Ru4Ni3, (100) slab, thickness ≈ 8 Å, indexed as {221} in the underlying cubic cell, Fe substituted for the outermost Ru / HISS / calculated E_gap: 0.0 eV
Au (Im-3m), (311) face, slab thickness = 9.3 Å / SevenNet-0 (machine-learned potential) / surface formation energy: 0.7 J/m^2 [observed: Au (fcc, Fm-3m): mean surface energy 1.4 J/m²]
Cs5CuBi2 (R-3m), (11-20) face, slab thickness = 9.7 Å / DFT-HSE06 / calculated E_gap: 0.3 eV
Ba2SrS3 (Immm), (010) face, slab thickness = 9.3 Å / DFT-PBEsol / ionization potential: 4.3 eV
GaAl5N6 (Amm2), neutral missing nitrogen atom (v_N) (site 2 of 6), 48-atom host supercell, chemical potentials taken from the elemental phases / DFT-PBEsol / defect formation energy: 5.4 eV
SrZrPd2 (P4/mmm), (110) face, slab thickness = 9.6 Å / r2SCAN+SOC / D(E) averaged from about 0.2 eV below to about 0.2 eV above EF: 0.687 states/eV per atom
BaPtZn3 (Cmc21), (010) face, slab thickness = 18.0 Å / DFT-r2SCAN / mean NN distance: 2.679 Å / smallest interatomic separation: 2.480 Å
Ag5Cu3 (Pmm2), Au substituting for Ag (next to 7 Ag and 6 Cu), 1 in 20 / DFT-HSE06 / substitutional energy: -0.3 eV
HfAuIn (P-6m2), Ge substituting for In, 1 in 12 / DFT-HSE06 (remark: doubtful) / D(E) averaged from about 0.4 eV below to about 0.4 eV above EF: 0.342 states/eV per atom
SrAgO2 (C2/m), (110) face, slab thickness = 20.0 Å / DFT-r2SCAN / calculated E_gap: 0.0 eV
FeGa3 (P42/mnm) / DFT-r2SCAN / a-axis length: 6.185 Å / cell length c: 6.494 Å [observed: a = 6.265, c = 6.557 Å (powder X-ray diffraction with Si internal standard)]
WAl12 (Im-3), titanium replacing aluminum (Ti_Al), 2.08% Ti doping / DFT-PBEsol / D(E) averaged from about 0.4 eV below to about 0.4 eV above EF: 0.368 states/eV per atom
Na2InGaSe4 (I-4), (100) face, slab thickness = 13.4 Å / DFT-PBEsol / calculated E_gap: 1.3 eV
Be2HgZnTeSe3 (Cm) / DFT-r2SCAN / avg. distance from Te to its 4 NNs: 2.503 Å / avg. distance from Se to its 4 NNs: 2.459 Å
Ir3Ni (P-6m2), neutral Ir vacancy (next to 12 Ir), 36-atom cell, Ir-rich / DFT-HSE06 (remark: doubtful: it includes the strain energy of another functional's geometry) / defect formation energy: 1.1 eV
SrZrPI (R3m) / BLYP / D(E) averaged from about 0.2 eV below to about 0.2 eV above EF: 0.409 states/eV per atom / avg. Fermi velocity vF: 1.572 10⁵ m/s
Ca2Ni3AlSi4 (P-4m2), tin replacing aluminum (Sn_Al), 1 of 4 replaced / DFT-r2SCAN / D(E) averaged from about 0.4 eV below to about 0.4 eV above EF: 0.378 states/eV per atom
Cr2CuC (Pmmn) / PET-OMat-S (machine-learned potential) / Hill-averaged shear modulus GH: 51.30 GPa / E_VRH: 137.5 GPa / highest Gamma-point phonon wavenumber of the calculated cell: 688.9 cm-1 / νH: 0.340 / polycrystalline longitudinal sound velocity: 5.544 km s⁻¹ / shear sound speed (polycrystalline): 2.727 km s⁻¹
Ti2Ge (I4/mcm), (101) face, slab thickness = 7.8 Å / HISS (remark: doubtful: it includes the strain energy of another functional's geometry) / surface formation energy: 2.1 J/m^2
RuRhCo (I4mm), (110) face, slab thickness = 9.3 Å / DFT-PBEsol (remark: doubtful) / surface formation energy: 3.0 J/m^2
Ti4AuZn (P4/mmm), (110) face, slab thickness = 6.4 Å / BLYP / workfunction: 3.1 eV
pyrite-type RuO2, platinum replacing ruthenium (Pt_Ru), 1 of 8 replaced / SG4 / D(E) averaged from about 0.4 eV below to about 0.4 eV above EF: 0.488 states/eV per atom
AgLiCdSiSeS3 (P1) / DFT-r2SCAN / avg. distance from Se to its 4 NNs: 2.527 Å
Cs3Na3As2 (R-3m), lead replacing sodium (Pb_Na), 1 of 12 replaced / DFT-r2SCAN (remark: doubtful: the cell's symmetry or starting geometry may have kept it from a lower structure) / avg. dopant–NN distance (2 neighbors): 2.934 Å
Sc2AsSe (P4/mmm), neutral arsenic on the selenium site (As_Se), 32 atoms per supercell / DFT-r2SCAN / avg. 1NN radial relaxation around the defect (+ outward, − inward): -0.055 Å / largest displacement magnitude among host-lattice atoms: 0.060 Å
MgSc2In (P4/mmm), cadmium replacing indium (Cd_In), 1 of 8 replaced / DFT-PBEsol / D(E) averaged from about 0.4 eV below to about 0.4 eV above EF: 0.897 states/eV per atom
LiZrRhPb (F-43m), (110) face, slab thickness = 13.7 Å / DFT-HSE06 / ionization potential: 3.3 eV
CaSnF6 (Fm-3m), indium replacing tin (In_Sn), 1 of 4 replaced / DFT-r2SCAN / total spin moment per cell: 1.001 μ_B / largest local spin magnetic moment μ_spin: 0.125 μ_B
HfPdCu (I4mm), (110) face, slab thickness = 14.3 Å / BLYP (remark: doubtful) / D(E) averaged from about 0.2 eV below to about 0.2 eV above EF: 0.499 states/eV per atom
MgCdS2 (Pmc21), (110) face, slab thickness = 14.1 Å / HISS+SOC / ionization potential: 7.2 eV
Bi3SbS2Te4 (Pm) / r2SCAN+rVV10 / calculated lowest direct band-gap energy E_dir: 0.643 eV
Ge5Si7 (P-4m2), aluminum replacing silicon (Al_Si) (site 1 of 4), 1 of 28 replaced / DFT-r2SCAN / substitutional energy: 0.4 eV